| compound | space group | system | theory | remark | result | experiment |
|---|---|---|---|---|---|---|
| hexagonal NbB2 | - | - | SevenNet-l3i5 (machine-learned potential) | - | heat of formation -0.70 eV atom⁻¹ | formation enthalpy = -180 kJ/mol, or -0.622 eV per atom (give or take 0.016, one of five measurements, from −0.60 to −0.85 eV, at 298 K) |
| cubic NiSiC | F-43m, cubic | - | DFT-PBE | - | heat of formation 0.85 eV atom⁻¹ | - |
| tetragonal AuI | P4_2/ncm, tetragonal | (001) in-plane biaxial strain of +4.5% | PET-OMat-S+D3(BJ) (machine-learned potential) | - | atomic volume 32.6 Å3/atom | unstrained AuI (P42/ncm): volume = 32.48 Å³/atom (diffraction) |
| delta-WN | - | - | PET-OMat-S (machine-learned potential) | - | softest optical mode frequency at q = 0 (negative if unstable) 324.7 1/cm | - |
| trigonal Se | P3_121, trigonal | (0001) in-plane biaxial strain of -1.5% | r2SCAN+rVV10 | - | softest optical mode frequency at q = 0 (negative if unstable) 113.1 1/cm | - |
| orthorhombic CdZn3S2Te2 | Cmm2, orthorhombic | +1.5% strain applied along the [001] axis | DFT-PBE | - | hole effective mass (harmonic mean over directions) 0.202 m₀; total energy per atom referenced to zero strain 0.706 meV per atom; uniaxial stress (tension positive) 0.596 GPa | - |
| orthorhombic Pb2SbTaO6 | Amm2, orthorhombic | - | DFT-r2SCAN | - | electron band mass 0.63 m₀ | - |
| Ni8GeSi7 | Cm | - | DFT (LDA) | doubtful: it includes the strain energy of another functional's geometry | heat of formation -0.54 eV atom⁻¹ | - |
| trigonal HfSSe | P3m1, trigonal | (0001) in-plane biaxial strain of +1.5% | PBE+D3(BJ) | - | lattice parameter along the a axis 3.715 angstrom; cell parameter along the c axis 5.875 angstrom; density 6.846 g/cm^3; avg. NN distance r_NN 2.595 angstrom; minimum first-shell coordination distance d_min of Hf 2.551 angstrom; d_max from Hf to its first coordination shell 2.683 angstrom | - |
| tetragonal BaAl4 | I4/mmm, tetragonal | +1.5% strain applied along the [001] axis | DFT-r2SCAN | - | mean lateral strain ε_lat -0.406 % | - |
| V2CO2 | - | free-standing 2D crystal | BLYP | doubtful | E_vac − E_F 5.02 eV | - |
| rhombohedral ordered Ge0.8Sn0.2Se | R-3m, rhombohedral | - | LDA (VWN) | - | theoretical band gap 0.00 eV | - |
| Janus SnSSe | P3m1, trigonal | (0001) in-plane biaxial strain of -2.4% | PBE+D3(BJ) | - | softest optical mode frequency at q = 0 (negative if unstable) 143.3 1/cm; relative permittivity ε_r (electronic contribution, averaged over directions) 9.756 | - |
| ordered W0.5Mo0.5Se2 | - | free-standing 2D crystal | DFT-PBEsol | - | VBM depth below vacuum 5.25 eV | - |
| trigonal PtNiAl3 | P3m1, trigonal | - | DFT (LDA) | doubtful: it includes the strain energy of another functional's geometry | heat of formation -0.80 eV atom⁻¹ | - |
| Na2Mn2AsP | P4mm | - | MACE-MPA-0 (machine-learned potential) | not the ground state | bulk elastic modulus 33 GPa | - |